DFT results

formula	space group	system	method	remark	result	expt.
ε-TiH2	I4/mmm	-	vdW-DF2	-	density of states within about 0.2 eV of the Fermi level 0.569 states/eV per atom; mean Fermi velocity 1.883 10⁵ m/s	-
RuRhAl<sub>2</sub>	Fm-3m	in the RuCoAl<sub>2</sub> lattice	PET-MAD-S 1.6 (machine-learned potential)	-	bulk modulus 270 GPa	-
Ga3PAs2	P63mc	-	PET-OMat-S+D3(BJ) (machine-learned potential)	-	formation energy -0.31 eV/atom	-
CrAuO<sub>2</sub>	R-3m	10 GPa	vdW-DF-cx	-	net magnetic moment 0.75 μB/atom	-
GaIn<sub>2</sub>N<sub>3</sub>	P3m1	-	DFT (LDA)	-	volume 13.9 Å³/atom	-
LiCl	Pm-3m	-	rev-vdW-DF2	-	energy relative to the I4/mmm structure 214.1 meV/atom	-
BeHg<sub>3</sub>Zn<sub>2</sub>Te<sub>6</sub>	Cm	-	DFT-r2SCAN	-	formation energy -0.31 eV/atom	-
half-Heusler TiCoSb	F-43m	-2.4% uniaxial strain along [110]	LAK	-	volume 17.1 Å³/atom	-
Na<sub>2</sub>MgSn	P6<sub>3</sub>/mmc	+1.5% equibiaxial strain in (0001)	DFT-PBEsol	-	volume 27.9 Å³/atom	unstrained Na2MgSn (P63/mmc): volume = 27.85 Å³/atom (293 K, diffraction)
YLuSi<sub>2</sub>O<sub>7</sub>	C2/m	-0.5% equibiaxial strain in (100)	DFT-PBEsol	-	mean electron effective mass 0.48 m_e	-
BaCaZr2O6	Imm2	-	rigid-ion Morse (force field)	-	volume 14.0 Å³/atom	-
HfSe<sub>2</sub>	-	2D slab	DFT-r2SCAN	-	theoretical smallest direct gap 1.837 eV	-
InS	-	sheet	DFT-PBE	-	electron affinity 4.88 eV	-
RhPtO<sub>4</sub>	Pmmm	-	DFT-PBE	-	longest distance from Rh to its first shell of neighbours 2.012 Å	-
ScSbSe<sub>2</sub>Te	R3m	-	DFT (LDA)	without LO-TO splitting	highest zone-center phonon frequency 254 cm-1	-
Hf<sub>2</sub>CSi	Pmmn	-	LAK	-	density of states within about 0.2 eV of the Fermi level 0.202 states/eV per atom	-